Q: What does GW (G0W0@PBE) give for TlSbI4 [Cmmm, no. 65]?
A: The calculated Eg is 1.24 eV.

Task: estimate the PBE result for rhombohedral NbLiO3 [R3c, no. 161] (+1.6% strain along [0001], no Poisson relaxation).
Answer: calculated Eg 3.49 eV
In experiments on unstrained NbLiO3 (R3c), the optical gap is 3.85 eV (single crystal, congruent composition, absorption edge at 322 nm).

Task: estimate the PBE0 result for HfSiO4 [P321, no. 150].
Answer: calculated Eg 6.97 eV
Experimentally, HfSiO4 (amorphous) has a band gap of 6.0 eV.

Task: estimate the PBEsol result for ReMoS4 [Cm, no. 8] (-1.2% [010] uniaxial strain).
Answer: calculated Eg 0.00 eV

Task: estimate the revPBE+SOC result for TaMoS4 [P-6m2] (-0.5% biaxial strain in the (0001) plane).
Answer: calculated Eg 0.00 eV

Task: estimate the r²SCAN result for PdTiSi2 [Pmmm, no. 47].
Answer: calculated Eg 0.00 eV

Q: What does LDA give for ZrHf2S6 [P-3m1, no. 164] (+1.5% [1-100] uniaxial strain)?
A: The calculated Eg is 0.62 eV.

Task: estimate the PBE0@PBE result for ordered Ga0.5Al0.5N [I41/amd, no. 141].
Answer: calculated Eg 4.07 eV

Q: What does PBE0 give for brookite (TiO2) ((010) plane strained biaxially by +1.6%, remaining dimensions unchanged)?
A: The calculated Eg is 4.59 eV.
As measured, unstrained TiO2 (brookite, Pbca) has a band gap of 3.1 eV.

Task: estimate the PBEsol result for NiCo2Ru2Si10 [R3m, no. 160] ((0001) in-plane biaxial strain of +2%).
Answer: calculated Eg 0.00 eV

Task: estimate the PBE result for PtZrSi [Pnma, no. 62] (+1.8% shear, axes [001] and [010]).
Answer: calculated Eg 0.00 eV

Q: What does LDA give for cubic perovskite CaSnO3 [Pm-3m]?
A: The calculated Eg is 2.18 eV.
Measurements on CaSnO3 (perovskite, Pnma) find an optical gap of 4.44 eV.

Q: What does GW (G0W0@PBE) give for h-BN [P63/mmc, no. 194]?
A: The calculated Eg is 5.07 eV.
When BN (P63/mmc) is measured, the band gap is 6.4 eV (hexagonal, approximate).

Q: What does LDA give for WAu2S4 [P-42m, no. 111] (-3% [110] uniaxial strain)?
A: The calculated Eg is 0.52 eV.

Q: What does PBEsol give for TiHfPb2O6 [Pmm2, no. 25] ((001) plane strained biaxially by +1%, remaining dimensions unchanged)?
A: The calculated Eg is 2.32 eV.

Task: estimate the PBE0 result for PbCd5S2Se4 [Cm] (+0.75% uniaxial strain along [010]).
Answer: calculated Eg 2.15 eV

Task: estimate the r²SCAN result for zeta phase Zn13Fe ((001) in-plane biaxial strain of +1.5%).
Answer: calculated Eg 0.00 eV

Q: What does SCC-DFTB (tight binding) give for lonsdaleite Si?
A: The calculated Eg is 1.26 eV.
Experiment gives it a band gap of 1.2 eV (4-layer polytype, optical transmission).

Q: What does r²SCAN+SOC give for a 2D sheet of ordered TiS1.5Se0.5 (in the Hf2S3Se lattice) (remark: doubtful: the cells may differ in a second way, such as a distortion that only some of them made, so their differences needn't come from the stated change)?
A: The calculated Eg is 0.74 eV.

Q: What does r²SCAN give for Sn3SiGe4 [P3m1]?
A: The calculated Eg is 0.00 eV.

Q: What does PBEsol give for MoCrCaO6 [P312, no. 149]?
A: The calculated Eg is 0.00 eV.

Q: What does PBE+D3(BJ) give for AlIn4P4As [Imm2, no. 44]?
A: The calculated Eg is 0.79 eV.

Q: What does WC give for InNb2C MAX phase?
A: The calculated Eg is 0.00 eV.
Experimentally, InNb2C (P63/mmc) has a band gap of 0 eV (a metal, no gap).

Task: estimate the HSE06 result for a sheet of SnCdSSe (+1.6% biaxial strain in its plane).
Answer: calculated Eg 1.31 eV

Q: What does LDA give for hexagonal perovskite MgCsCl3 ((0001) plane strained biaxially by -4.5%, remaining dimensions unchanged)?
A: The calculated Eg is 5.68 eV.
As measured, unstrained MgCsCl3 (P63/mmc) has a band gap of 8.5 eV.

Q: What does r²SCAN give for a 2D sheet of HfSeTe (strained +2.4% along both in-plane axes)?
A: The calculated Eg is 0.62 eV.

Task: estimate the PBE+D3(BJ) result for ordered SnS1.5Se0.5 [P3m1, no. 156] ((0001) in-plane biaxial strain of +1%).
Answer: calculated Eg 0.87 eV

Task: estimate the HSE06@PBE result for a 2D sheet of PtSSe.
Answer: calculated Eg 2.25 eV

Q: What does HSE06@PBE give for SSi3O8 [C2, no. 5]?
A: The calculated Eg is 5.95 eV.

Q: What does r²SCAN give for Sn3Si7 [I-4m2] (-1.5% uniaxial strain along [001])?
A: The calculated Eg is 0.00 eV.

Task: estimate the HSE06 result for Mg2GeSiO6 [R3, no. 146] ((0001) in-plane biaxial strain of +1%).
Answer: calculated Eg 6.27 eV

Q: What does HSE06 give for GeSi11 [P3m1, no. 156] (in the SnSi11 lattice)?
A: The calculated Eg is 1.18 eV.